First-principles data

| Formula | Symmetry | observed | Theory | Bulk modulus [GPa] |
|---|---|---|---|---|
| KTlCdGeTe4 | I222 | - | r²SCAN+rVV10 | 25 |
| zirconium disulfide | Fd-3m | ZrS2 (P-3m1): bulk modulus 32.7 GPa (powder, synchrotron XRD without pressure medium) | r2SCAN | 44 |
| YBiMg2O6 | R3 | - | r2SCAN | 132 |
| LaCo2B2N | I4/mmm | - | r2SCAN | 205 |
| Sr5Au2Bi | I4/mcm | - | r2SCAN | 30 |
| Sr2BiAlO6 | P21/c | - | r2SCAN | 153 |
| Cr4N | I41md | - | r2SCAN | 115 |
| Sr8MnFe7O24 | Pm-3m | - | r²SCAN+U | 164 |
| KPr(SeO4)2 | P21/c | - | r2SCAN | 41 |
| YCuSnSe3 | P21/m | - | r2SCAN | 38 |
| HfNbGe2Sb2 | P4mm | - | r2SCAN | 119 |
| SZO | Imma | SrZrO3 (Pnma): bulk modulus 157 GPa (powder, quoted from McKnight et al. and Knight and Bull) | r2SCAN | 160 |
| GaAl3N4 | Cm | - | r2SCAN | 208 |
| ZnVO3 | P-1 | - | r²SCAN+U | 56 |
| Ba2ZnSi2O7 | C2/c | - | r2SCAN | 85 |
| HgCd5O6 | C2/m | - | r2SCAN | 145 |
| C20H31N8O11V3Zn2 | P1 | - | r²SCAN+rVV10 | 20 |
| Ag2Hg7P8Br6 | C2/m | - | r2SCAN | 52 |
| C8H20Br4N2Pb | P21/c | - | r²SCAN+rVV10 | 14 |
| K3CaCe2O6 | C2/m | - | r²SCAN+U | 77 |
| Y3RuO6 | R-3 | - | r2SCAN | 172 |
| K2Be2Si3O9 | P21/c | - | r2SCAN | 79 |
| barium orthogermanate | P21/m | - | r2SCAN | 51 |
| ScZrFe4 | F-43m | - | r2SCAN | 131 |
| ScCu5 | F-43m | - | r2SCAN | 136 |
| C14H18O6 | P-1 | - | r²SCAN+rVV10 | 20 |
| La2PtZnIn | P21/m | - | r2SCAN | 58 |
| β-Si3N4 | P63/m | bulk modulus 259 GPa (single crystal, from elastic constants measured by Brillouin scattering) | r2SCAN | 255 |
| Ca4IrO6 | R-3c | - | r2SCAN | 121 |
| AgPt2O6 | P-31m | - | r2SCAN | 122 |
| Na3AlP3O9N | P213 | - | r2SCAN | 65 |
| Ba2HOBr | P3m1 | - | r²SCAN+rVV10 | 39 |